MoCr3O8 (space group Pm); optB88-vdW; density of states within about 0.4 eV of the Fermi level 0.366 states/eV per atom; spin polarisation near the Fermi level 65.87 %; largest spin moment on one atom 2.434 μB
Ti4AlCN2 (space group P3m1), Mn substituting for Ti (site 6 of 8), 12.5% Mn; revPBE (remark: doubtful); density of states within about 0.4 eV of the Fermi level 0.481 states/eV per atom
NbN, (11-20) film, about 7 Å thick, with Ta for the outermost Nb; GGA-PBEsol; density of states within about 0.2 eV of the Fermi level 0.553 states/eV per atom
Na3P (space group Immm); PET-MAD-S 1.6 (machine-learned potential); volume 20.5 Å³ per atom [expt.: Na3P (P63/mmc): volume 23.32 Å³/atom (165 K, diffraction)]
SnPbS2 (space group P4/mmm); PET-OMAD-S (machine-learned potential); highest zone-centre vibration of the computed cell 139.8 cm⁻¹
Al12P10SbAs (space group Amm2); LDA; calculated band gap 0.82 eV
TiWTaC3 (space group P3m1); GGA-PBEsol; density of states within about 0.2 eV of the Fermi level 0.342 states/eV per atom
Ba3In2O6 (space group I4/mmm); vdW-DF2 (remark: doubtful: it includes the strain energy of another functional's geometry); formation energy -2.39 eV per atom
ordered Hf0.5Zr0.5O2 (space group P-4m2), neutral hafnium-on-zirconium antisite (HfZr), 24-atom cell, from the pure elements; r²SCAN+rVV10 (remark: doubtful: it includes the strain energy of another functional's geometry); formation energy -0.27 eV
Ag2LiCl2Br (space group P3m1), neutral lithium-site vacancy (VLi), 24-atom cell; GGA-PBEsol (remark: doubtful); net spin moment of the cell 0.388 μB; largest spin moment on one atom 0.067 μB
VTaO4 (space group Pmn2_1); SevenNet-l3i5 (machine-learned potential); shear modulus (Hill average) 65.31 GPa; Young's modulus (Hill average) 173.4 GPa; highest zone-centre vibration of the computed cell 817.2 cm⁻¹
WGeSi (space group I4mm), Sb substituting for Ge, 11.1% Sb; revTPSS; density of states within about 0.4 eV of the Fermi level 0.199 states/eV per atom
WMo2C3 (space group P-6m2), neutral H interstitial, 24-atom cell, from the pure elements; optB88-vdW (remark: doubtful: it includes the strain energy of another functional's geometry); formation energy 0.68 eV
ordered Ge0.2Si0.8C (space group Cm); GGA-PBE; lattice constant a 10.39 Å; lattice constant b 3.136 Å; lattice constant c 7.674 Å
Cu2O (space group Cmme), neutral lithium in an interstitial position (Li_i), under +2.4% of biaxial strain in the (110) plane, 24-atom cell, O-rich; GGA-PBE; formation energy 0.09 eV
ZrSiSe (space group P4/nmm); r²SCAN; formation energy -1.21 eV per atom
Nb2V2CN3 (space group Imm2); GGA-PBEsol; density of states within about 0.2 eV of the Fermi level 0.495 states/eV per atom
polar orthorhombic HfO2 (space group Pca2_1), neutral oxygen-site vacancy (VO) (4-fold site), 24-atom cell, Hf-rich; r²SCAN (remark: doubtful: it includes the strain energy of another functional's geometry); formation energy 0.89 eV
FeAs2 (space group Pnnm), phosphorus replacing arsenic (PAs), 25% P; GW (G0W0@PBE); calculated widest gap near the Fermi level 0.427 eV; calculated gap between filled and empty levels 0.427 eV [expt.: undoped FeAs2 (marcasite, Pnnm): band gap 0.2 eV (single crystal, electrical resistivity)]
Pt2Bi3Sb (space group R-3), (0001) facet, 4.0 Å film; GGA-PBEsol; work function 3.94 eV
Ti2NbTa2C5 (space group Cm), neutral titanium-site vacancy (VTi) (site 2 of 2), 30-atom cell, from the pure elements; r²SCAN (remark: doubtful: it includes the strain energy of another functional's geometry); formation energy 6.05 eV
ScNi6C2Te2 (space group Pm); GGA-PBEsol; formation energy -0.06 eV per atom
ordered Ba0.5Ca0.5 (space group Pm-3m), (110) facet, 9.8 Å film; WC; surface energy 0.60 J/m²
MgCdZnO3 (space group Cm); r²SCAN; formation energy -1.87 eV per atom